Simulation summary

C10H24Cu2N4O8 in P-1, at 0.5 GPa by rev-vdW-DF2+U (remark: not the ground state; doubtful) -> conduction-band effective mass 4.98 m₀
Ba2SrRuS6 in R-3, #148 by GGA-PBEsol -> magnetic moment 0.3 μB/atom
Mn3Si in P63/mmc, spins up-up-down by GGA-PBEsol -> volume 11 A^3/atom [experiment: Mn3Si (Fm-3m): volume = 11.71 Å³/atom (diffraction)]
NiFe2TiO6 in R3, #146 by PET-OMat-S (machine-learned potential) -> C44 80.04 GPa, polycrystalline Poisson's ratio ν (Hill average) 0.304, polycrystalline longitudinal elastic wave velocity vl 7.649 km s⁻¹, polycrystalline shear wave velocity 4.055 km s⁻¹, θD from the mean sound velocity 616.8 K
NiSnBi in R-3m, #166 by rVV10 -> C33 59.36 GPa, C44 12.73 GPa, polycrystalline Poisson's ratio ν (Hill average) 0.351, polycrystalline longitudinal elastic wave velocity vl 2.959 km s⁻¹, polycrystalline shear wave velocity 1.418 km s⁻¹, θD from the mean sound velocity 164.3 K
tetragonal ZnV2O4, +3% biaxial strain in the (100) plane by BEEF-vdW -> DOS near EF (about ±0.4 eV) 0.623 states/eV per atom, highest spin magnetic moment among all atomic sites 1.677 μB [experiment: unstrained ZnV2O4 (I41/amd): ordered moment = 0.65 μB (for V, 1.8 K, neutron powder diffraction)]
RePt6Zn in P4/mmm, #123 by rMGGAC -> calculated band gap 0.0 eV
Ti3TaTl2C2 in P3m1, at 1.5 GPa by GGA-PBEsol -> DOS near EF (about ±0.2 eV) 0.370 states/eV per atom
Rh5Pt in Cmmm, #65 by GGA-PBEsol -> formation energy from the elements 0.0 eV per atom
Ru2As3P in Pm, #6 by HSE -> formation energy from the elements -0.7 eV per atom
LiAu2 in Fd-3m, #227, on the lattice of LiPt2 by LDA -> lowest optical phonon frequency at Γ (imaginary shown as negative) -44.51 cm-1
Ni3Fe in I4/mmm, #139 by MS1 -> magnetic moment 1.3 μB/atom [experiment: Ni3Fe (Cu3Au type, Pm-3m): saturation moment per atom = 1.2 μB (ordered, approximate)]
ZrTa3Pt2Ge4 in P-1, #2 by SG4 (remark: doubtful: it includes the strain energy of another functional's geometry) -> formation energy from the elements -0.5 eV per atom
SrPdNi4 in P-6m2, #187 by OFR2 -> DOS near EF (about ±0.2 eV) 0.984 states/eV per atom, spin polarisation near the Fermi level -58.73 %, highest spin magnetic moment among all atomic sites 0.578 μB
CaAgAs in P-6m2, #187 by PET-OMAD-S (machine-learned potential) -> formation energy from the elements -0.7 eV per atom
SnReS4 in C2/m, #12, at 6 GPa by optB86b-vdW -> magnetic moment 0.0 μB/atom
LuNi7O12 in Im-3, #204 by N12 -> DOS near EF (about ±0.4 eV) 0.664 states/eV per atom, spin polarisation near the Fermi level -11.83 %, highest spin magnetic moment among all atomic sites 0.216 μB
Fe3Pt4Al in Pmmm, #47 by GGA-PBEsol -> magnetic moment 1.2 μB/atom
CrAl in Fd-3m, +1.5% biaxial strain in the (110) plane by HSE -> magnetic moment 0.0 μB/atom
CoNiC2 in Pm, #6 by GGA-PBEsol -> calculated band gap 0.0 eV
ScPd5As in P4/mmm, #123 by HSE -> calculated band gap 0.0 eV
La2FeIr4Si3 in P-4m2, #115 by r²SCAN (remark: not the ground state) -> DOS near EF (about ±0.2 eV) 0.558 states/eV per atom, spin polarisation near the Fermi level -23.82 %, VRH shear modulus G 69.97 GPa, modulus of elasticity (Hill average) 184.8 GPa, C11 257.0 GPa, C12 135.1 GPa
RuCo4Cu3 in Pmmm by GGA-PBEsol -> volume 11 A^3/atom
LaNaSeSO8 in P3m1, #156 by TPSSh -> calculated direct gap Eg,dir 5.263 eV
NiAuSn6 in R-3 by GGA-PBEsol -> volume 23 A^3/atom
NaAuSe in Cmcm, #63 by r²SCAN -> calculated direct gap Eg,dir 2.385 eV
VCr2GaB4 in Pmmm, #47 by SevenNet-l3i5 (machine-learned potential) -> VRH shear modulus G 100.0 GPa, modulus of elasticity (Hill average) 260.0 GPa, polycrystalline Poisson's ratio ν (Hill average) 0.300, polycrystalline longitudinal elastic wave velocity vl 7.556 km s⁻¹, polycrystalline shear wave velocity 4.041 km s⁻¹, θD from the mean sound velocity 644.1 K
LaMnSiN in P4/nmm, #129, -3.6% uniaxial strain along [001] by BEEF-vdW -> volume 16 A^3/atom
SrGeBr6 in Fm-3m, #225 by HSE -> a 11.03 angstrom, density ρ 3.164 g cm⁻³, mean nearest-neighbour distance 2.545 angstrom
Ba2IrO4 in I4/mmm, #139, on the lattice of Sr2IrO4 by r²SCAN -> calculated band gap 0.0 eV [experiment: Ba2IrO4 (I4/mmm): band gap = 0.11 eV (film, 295 K, optical absorption edge)]
NbMoN2 in R-3m, #166, at 9 GPa by r²SCAN -> a 3.111 angstrom, length of lattice vector c 14.56 angstrom, density ρ 8.848 g cm⁻³, mean nearest-neighbour distance 2.167 angstrom, shortest bond length from Mo to its first coordination sphere 2.170 angstrom, largest Mo–ligand distance in the first coordination shell 2.170 angstrom
UBi2O6 in P-3m1, #164 by HSE -> calculated direct gap Eg,dir 3.146 eV, hole effective mass (harmonic mean over directions) 1.335 m₀